Simulation summary

## Mg3ZnO4 [R-3m]
GW (G₀W₀@PBE) results
calculated minimum direct band gap: 5.477 eV

## MoSTe [Cm, No. 8], +3% uniaxial strain along [001]
GW (G₀W₀@PBEsol) results
calculated minimum direct band gap: 1.146 eV

## ScGe2SbTe5 [P3m1], +3% biaxial strain in the (0001) plane
PBE+rVV10L results
calculated minimum direct band gap: 0.364 eV

## CaZrAg2Pb2 [P-62m, No. 189], at 2 GPa
HSE results
calculated minimum direct band gap: 0.274 eV

## ordered Hf0.8Zr0.2Se2 [P-3m1, No. 164], -1.6% biaxial strain in the (0001) plane
HSE06@PBE results
calculated minimum direct band gap: 2.087 eV

## beta-PbF2, -1.2% biaxial strain in the (001) plane
GW (G₀W₀@PBE) results
calculated minimum direct band gap: 6.476 eV
measured: unstrained PbF2 (CaF2 type, Fm-3m): band gap 5.0 eV (approximate)

## Ti2Sn3O10 [Cmm2, No. 35]
HSE results
calculated minimum direct band gap: 3.466 eV

## cubic CsO4Cl, +1.2% biaxial strain in the (111) plane
GGA-PBE results
calculated minimum direct band gap: 5.304 eV

## Ga5AlP6 [Pm]
GGA-PBEsol results
calculated minimum direct band gap: 1.492 eV

## Zn2SSe [P3m1], +2% uniaxial strain along [11-20], other dimensions held
r²SCAN results
calculated minimum direct band gap: 1.835 eV

## Li2PbWO6 [P4/m, No. 83]
HSE results
calculated minimum direct band gap: 1.512 eV

## Ba2HfZrO6 [P4/mmm, No. 123], at 1.5 GPa
PBE0@PBE results
calculated minimum direct band gap: 6.101 eV

## defect chalcopyrite CdGa2Te4 [I-4], +1.2% biaxial strain in the (001) plane
GGA-PBEsol results
calculated minimum direct band gap: 1.132 eV

## epsilon-FeSi, +1.6% biaxial strain in the (001) plane
WC results
remark: doubtful: the gap is so narrow that the bands may be crossed or inverted
calculated minimum direct band gap: 0.143 eV
measured: unstrained FeSi (cubic FeSi (B20), P213): smallest direct gap 0.07 eV (single crystal, 7 K, spectroscopic ellipsometry)

## ordered GaP0.5As0.5 [Cm, No. 8], +1.5% uniaxial strain along [100]
WC results
calculated minimum direct band gap: 0.855 eV
measured: GaP0.5As0.5 (alloy, F-43m): smallest direct gap 2.04 eV (polycrystal, 1e+17 carriers per cm³, 300 K, electroreflectance)

## Ba2ZrSnO6 [P4/mmm], -1.5% biaxial strain in the (100) plane
GGA-PBE results
calculated minimum direct band gap: 2.898 eV
measured: unstrained BaZr0.5Sn0.5O3 (alloy, Pm-3m): band gap 4.2 eV (UV-vis diffuse reflectance at room temperature)

## hexagonal La2O2S, +1.5% biaxial strain in the (0001) plane, other dimensions held
PBE0 results
calculated minimum direct band gap: 5.174 eV

## Cs2PbZnBr6 [Pmm2, No. 25], at 2 GPa
HSE06@PBE results
calculated minimum direct band gap: 2.238 eV

## Cd4Se2STe [Pmm2, No. 25]
HSE06@PBE results
calculated minimum direct band gap: 1.094 eV

## Li4PtPdF12 [R-3m, No. 166]
GGA-PBEsol results
calculated minimum direct band gap: 1.627 eV

## Al4SeS3 [Pm]
HSE06@PBE results
calculated minimum direct band gap: 2.648 eV

## Al2PAs [R3m], +0.75% biaxial strain in the (0001) plane
HSE06@PBE results
calculated minimum direct band gap: 2.789 eV

## PbCl2 [Cmce, No. 64]
LDA results
calculated minimum direct band gap: 2.868 eV
measured: PbCl2 (orthorhombic, Pnma): band gap 4.88 eV (298 K)

## NaOH [R3m], +0.75% shear strain between [0001] and [11-20]
HSEsol results
calculated minimum direct band gap: 5.164 eV